Task: estimate the HSE06@PBE result for Pb2HfZrO6 in P4/mmm (at 3 GPa).
Answer: theoretical minimum vertical band gap 3.510 eV

In the lab, unstrained ScNbO4 (monoclinic wolframite-type, P2/c) shows a band gap of 4.8 eV (powder, UV-vis diffuse reflectance).
Task: estimate the PBE0 result for ScNbO$_{4}$ (scandium niobate) in P$\bar{4}$m2 (lattice parameters set to YNbO$_{4}$ values).
Answer: theoretical minimum vertical band gap 4.039 eV

In experiments on LiInSe2 (orthorhombic, Pna21), the band gap is 2.86 eV (direct).
Task: estimate the r²SCAN result for LiInSe$_{2}$ (lithium indium selenide) in I4/mcm.
Answer: theoretical minimum vertical band gap 1.910 eV

Q: What does GW (G0W0@PBE) give for Ge3SiO8 in C2/m (-2.4% uniaxial strain along [001])?
A: The theoretical minimum vertical band gap is 4.831 eV.

Task: estimate the GGA-PBE result for YAl$_{2}$BN$_{4}$ in Pm.
Answer: theoretical minimum vertical band gap 2.271 eV

Task: estimate the GGA-PBE result for Na$_{3}$CuI$_{4}$ in P$\bar{4}$3m.
Answer: theoretical minimum vertical band gap 2.136 eV

Task: estimate the GGA-PBE result for Mg2SSe in P3m1 (at 10 GPa).
Answer: theoretical minimum vertical band gap 2.131 eV

Task: estimate the HSE result for Hf$_{2}$ZrSiO$_{8}$ in I$\bar{4}$m2 ((001) biaxial strain, ε = +0.75%).
Answer: theoretical minimum vertical band gap 6.027 eV

Task: estimate the GGA-PBE result for ordered Hg$_{0.5}$Zn$_{0.5}$Te in P$\bar{4}$m2 (-4.5% [001] uniaxial strain) (remark: doubtful: the gap is so narrow that the bands may be crossed or inverted).
Answer: theoretical minimum vertical band gap 0.136 eV

Task: estimate the rev-vdW-DF2 result for Hf$_{3}$S$_{4}$Se$_{2}$ in P3m1.
Answer: theoretical minimum vertical band gap 1.302 eV

In the lab, unstrained PbS0.5Se0.5 (alloy, Fm-3m) shows a band gap of 0.33 eV (300 K).
Q: What does BLYP give for ordered PbS$_{0.5}$Se$_{0.5}$ in P4/mmm (+3% [001] uniaxial strain)?
A: The theoretical minimum vertical band gap is 0.628 eV.

Task: estimate the HSE06@PBE result for SrLaGaO$_{4}$ (strontium lanthanum gallate) in I4mm ((110) biaxial strain, ε = -1.5%).
Answer: theoretical minimum vertical band gap 5.390 eV

Task: estimate the HSE06@PBE result for α-quartz-type carbon dioxide (at p = 10 GPa).
Answer: theoretical minimum vertical band gap 9.026 eV

Task: estimate the revTPSS result for Cs$_{2}$PbF$_{6}$ in Fm$\bar{3}$m (at p = 1 GPa).
Answer: theoretical minimum vertical band gap 4.172 eV

As measured, unstrained CaTiO3 (orthorhombic perovskite, Pnma) has a smallest direct gap of 3.5 eV (Gamma-Gamma, approximate).
Task: estimate the PBE+U result for tetragonal calcium titanium oxide in I4/mcm (+1.5% [100] uniaxial strain).
Answer: theoretical minimum vertical band gap 2.823 eV

Experimentally, Cd0.6Zn0.4Se (alloy, hexagonal wurtzite, P63mc) has a band gap of 2.2 eV (film, 300 K, optical transmission).
Q: What does WC give for Cd3Zn2Se5 in R3m (+1.5% biaxial strain in the (11-20) plane)?
A: The theoretical minimum vertical band gap is 0.477 eV.

Task: estimate the GGA-PBEsol result for ordered Zr$_{0.25}$Ti$_{0.75}$O$_{2}$ in P$\bar{4}$m2.
Answer: theoretical minimum vertical band gap 2.208 eV

Q: What does mBJ give for TiGe2N4 in R3m (on the lattice of SnGe2N4)?
A: The theoretical minimum vertical band gap is 2.073 eV.

Q: What does GGA-PBEsol give for GeSiO4 in C2/m (at 1.5 GPa)?
A: The theoretical minimum vertical band gap is 3.029 eV.

Task: estimate the HSE06@PBE result for Li2NbAsO6 in R3.
Answer: theoretical minimum vertical band gap 4.931 eV

Q: What does HSE give for a sheet of Bi2Te3?
A: The theoretical minimum vertical band gap is 1.754 eV.

Q: What does HSE06@PBE give for Al$_{2}$CS in R3m (-3% biaxial strain in (0001), no Poisson relaxation)?
A: The theoretical minimum vertical band gap is 2.625 eV.

Q: What does HSE06@PBE give for Ga$_{2}$S$_{2}$Se in Imm2 ((100) biaxial strain, ε = +2.4%)?
A: The theoretical minimum vertical band gap is 1.427 eV.

Task: estimate the GW (G0W0@PBE) result for Ga2InP3 in P3m1.
Answer: theoretical minimum vertical band gap 1.657 eV

Task: estimate the GW (G0W0@LDA) result for tetragonal perovskite PTO (+1.6% strain along [110], no Poisson relaxation).
Answer: theoretical minimum vertical band gap 3.715 eV

Q: What does mBJ give for ordered Si$_{0.5}$Ge$_{0.5}$ in Pnma (+3% strain along [010], no Poisson relaxation)?
A: The theoretical minimum vertical band gap is 0.660 eV.

Task: estimate the PBE+D3(BJ) result for W4Se5Te3 in P3m1.
Answer: theoretical minimum vertical band gap 0.998 eV

Q: What does HSE give for Al2NP in P3m1?
A: The theoretical minimum vertical band gap is 0.192 eV.

In the lab, BN (hexagonal layered, P63/mmc) shows a smallest direct gap of 6.36 eV (film, 300 K, photocurrent excitation spectroscopy).
Q: What does GW (G0W0@PBE) give for wurtzite boron nitride (+1.6% biaxial strain in (10$\bar{1}$0), no Poisson relaxation)?
A: The theoretical minimum vertical band gap is 10.10 eV.

Task: estimate the HSE06@PBE result for Na$_{2}$Bi$_{2}$SO$_{3}$ in Imm2.
Answer: theoretical minimum vertical band gap 2.225 eV

Q: What does HSE06@PBE give for H$_{2}$Sb$_{2}$HfO$_{6}$ in P$\bar{3}$m1 (at p = 1.5 GPa)?
A: The theoretical minimum vertical band gap is 5.029 eV.

Q: What does LDA give for ordered GaSe$_{0.875}$S$_{0.125}$ in P3m1 (at p = 1.5 GPa)?
A: The theoretical minimum vertical band gap is 0.556 eV.